DFT results

Formula & Symmetry & Case & measured & Functional & Remark & Result \\
\hline
U2Pt2Sn & P4/mbm & +3% shear strain between [100] and [001] & - & DFT (PBEsol) & - & mean distance to the nearest neighbour 2.823 Å; shortest distance from U to its first shell of neighbours 2.784 Å; longest distance from U to its first shell of neighbours 3.003 Å \\
Ru2Co3PtAl2 & Pmmm & - & - & MACE-MPA-0 (machine-learned potential) & - & volume 12.9 Å³/atom \\
Ti2WCr3 & P4/mmm & - & - & PBEsol+SOC & - & density of states within about 0.2 eV of the Fermi level 1.207 states/eV per atom; largest spin moment on one atom 1.409 μB; largest orbital moment on one atom, in size 0.013 μB \\
B1 rubidium fluoride & - & uniaxial strain ε = -1% along [001] & unstrained RbF (Fm-3m): volume = 22.43 Å³/atom (diffraction) & vdW-DF-C09 & - & volume 21.6 Å³/atom \\
Cs2SnCl6 (cesium hexachlorostannate) & I4/mmm & starting from the P21/c structure & Cs2SnCl6 (cubic vacancy-ordered double perovskite, Fm-3m): optical gap = 3.97 eV (powder, UV-visible reflectance/absorption) & HSE06@PBE & - & computed band gap 4.03 eV \\
AuInS2 & P42/m & +0.5% (001) biaxial strain & - & LAK & - & computed band gap 3.12 eV \\
Mg2Hf2SbAs & Cmcm & - & - & DFT (r2SCAN) & - & longest distance from Mg to its first shell of neighbours 3.258 Å \\
L10 iron palladium & - & - & ordered moment = 3.01 μB (for Fe, extrapolated from room temperature to 0 K, by neutron diffraction) & DFT (r2SCAN) & - & density of states within about 0.2 eV of the Fermi level 0.617 states/eV per atom; mean Fermi velocity 5.020 10⁵ m/s; spin polarisation near the Fermi level -60.35 %; largest spin moment on one atom 3.225 μB \\
TiS3 & P21/m & +1.8% shear strain between [100] and [010] & unstrained TiS3 (P21/m): hole mass = 0.95 m_e (along b, nano-ARPES) & rev-vdW-DF2 & doubtful: the gap is so narrow that the bands may be inverted & hole mass (harmonic mean over directions) 0.599 m_e \\
NiPtCu3 & Imm2 & - & - & SevenNet-l3i5 (machine-learned potential) & - & bulk modulus 175 GPa \\
KUCuS3 & Cmcm & uniaxial strain ε = +1% along [001] & - & PBEsol+SOC & - & computed band gap 0.00 eV \\
MoCoIrGe & F-43m & - & - & DFT (r2SCAN) & - & density 13.09 g/cm³; mean distance to the nearest neighbour 2.586 Å; lattice constant a 5.972 Å; mean distance from the Co site to its 8 nearest neighbours 2.586 Å \\